Computed values

Y6FeAs2 (space group P-62m) was studied in GGA-PBEsol, where its average DOS within approximately ±0.2 eV of the Fermi level equals 1.083 states/eV per atom, its highest spin magnetic moment among all atomic sites equals 0.543 μB, its spin-orbit-induced magnetic anisotropy energy (positive for an easy axis) equals 0.003 meV/atom, its E_MCA/V (easy axis positive) equals 0.023 MJ/m³, its orbital part of the moment on the most strongly magnetic element equals 0.025 μB and its spin polarisation of the electronic states near the Fermi level equals 1.58 %.

MgZn2 (space group C2/c) ((001) in-plane biaxial strain of +1%) was studied in DFT-LDA, where its average DOS within approximately ±0.2 eV of the Fermi level equals 0.267 states/eV per atom.

Within GGA-PBEsol, MgMnCoPt (space group F-43m) (same cell size and shape as MgMnRhPt) is found to have an average DOS within approximately ±0.2 eV of the Fermi level of 0.724 states/eV per atom, a mean Fermi velocity ⟨v_F⟩ of 2.269 10⁵ m/s, a spin polarisation of the electronic states near the Fermi level of -4.50 %, a polycrystalline shear modulus in the Voigt-Reuss-Hill approximation of 50.39 GPa, a VRH-averaged elastic modulus E of 130.1 GPa and an elastic stiffness constant C11 of 137.0 GPa.

Within WC, Sr2Co3Sb4 (space group P-4m2) is found to have an average DOS within approximately ±0.2 eV of the Fermi level of 0.748 states/eV per atom, a spin polarisation of the electronic states near the Fermi level of -10.90 % and a highest spin magnetic moment among all atomic sites of 0.856 μB.

Within rSCAN, B2 ScRu is found to have an average DOS within approximately ±0.2 eV of the Fermi level of 0.829 states/eV per atom and a mean Fermi velocity ⟨v_F⟩ of 5.723 10⁵ m/s.

Within GGA-PBEsol, CdPt5Pd2 (space group I4/mmm) ([001], [100] shear strain component = +5.4%) is found to have an average DOS within approximately ±0.2 eV of the Fermi level of 1.140 states/eV per atom and a stress in shear of 4.898 GPa.

LaAu2Cu2 (space group I4/mmm) was studied in r²SCAN, where its average DOS within approximately ±0.2 eV of the Fermi level equals 0.419 states/eV per atom, its elastic stiffness constant C11 equals 116.3 GPa, its elastic stiffness constant C12 equals 83.72 GPa, its elastic stiffness constant C13 equals 98.86 GPa, its elastic stiffness constant C33 equals 127.2 GPa and its elastic stiffness constant C44 equals -2.51 GPa.

Fe2NiPd (space group P4/nmm) was studied in GGA-PBEsol, where its average DOS within approximately ±0.2 eV of the Fermi level equals 0.737 states/eV per atom, its spin polarisation of the electronic states near the Fermi level equals -55.63 %, its highest spin magnetic moment among all atomic sites equals 2.776 μB, its spin-orbit-induced magnetic anisotropy energy (positive for an easy axis) equals 0.043 meV/atom, its E_MCA/V (easy axis positive) equals 0.571 MJ/m³ and its orbital part of the moment on the most strongly magnetic element equals 0.061 μB.

AlB2-type tantalum diboride (space group P6/mmm) (same cell size and shape as MoB2) was studied in GGA-PBEsol, where its average DOS within approximately ±0.2 eV of the Fermi level equals 0.309 states/eV per atom, its mean Fermi velocity ⟨v_F⟩ equals 9.416 10⁵ m/s, its polycrystalline shear modulus in the Voigt-Reuss-Hill approximation equals 237.4 GPa, its VRH-averaged elastic modulus E equals 590.1 GPa, its elastic stiffness constant C11 equals 731.5 GPa and its elastic stiffness constant C12 equals 191.0 GPa. In experiments on unstrained TaB2 (P6/mmm), the shear modulus is 228 GPa (powder) and the Young's modulus is 550 GPa.

ordered BaAu3Si0.5Ge0.5 (space group P4mm) (P = 6 GPa) was studied in GGA-PBEsol (remark: doubtful: the k-mesh, or the interpolation on it, may be too coarse), where its average DOS within approximately ±0.2 eV of the Fermi level equals 0.401 states/eV per atom.

Within GGA-PBEsol, V6SnSb (space group Pm-3) is found to have an average DOS within approximately ±0.2 eV of the Fermi level of 1.135 states/eV per atom, a polycrystalline shear modulus in the Voigt-Reuss-Hill approximation of 67.95 GPa, a VRH-averaged elastic modulus E of 181.6 GPa, an elastic stiffness constant C11 of 317.7 GPa, an elastic stiffness constant C12 of 117.9 GPa and an elastic stiffness constant C44 of 52.25 GPa.

WPt5 (space group Amm2) was studied in r²SCAN, where its average DOS within approximately ±0.2 eV of the Fermi level equals 0.866 states/eV per atom.

RuRhCo4 (space group C2/m) was studied in BEEF-vdW, where its average DOS within approximately ±0.2 eV of the Fermi level equals 1.377 states/eV per atom, its spin polarisation of the electronic states near the Fermi level equals -46.10 % and its highest spin magnetic moment among all atomic sites equals 1.906 μB.

TaRhAl5 (space group P4/mmm) was studied in DFT-LDA, where its average DOS within approximately ±0.2 eV of the Fermi level equals 0.454 states/eV per atom.

Pd2BiTe (space group P-6m2) (-2.4% [1-100] uniaxial strain) was studied in HISS, where its average DOS within approximately ±0.2 eV of the Fermi level equals 0.359 states/eV per atom, its mean Fermi velocity ⟨v_F⟩ equals 6.951 10⁵ m/s, its strain energy equals 1.902 meV/atom and its uniaxial tensile stress (negative in compression) equals -1.293 GPa.

CoNiCu4Al4 (space group Cm) (+1% [001] uniaxial strain) was studied in AM05, where its average DOS within approximately ±0.2 eV of the Fermi level equals 0.535 states/eV per atom.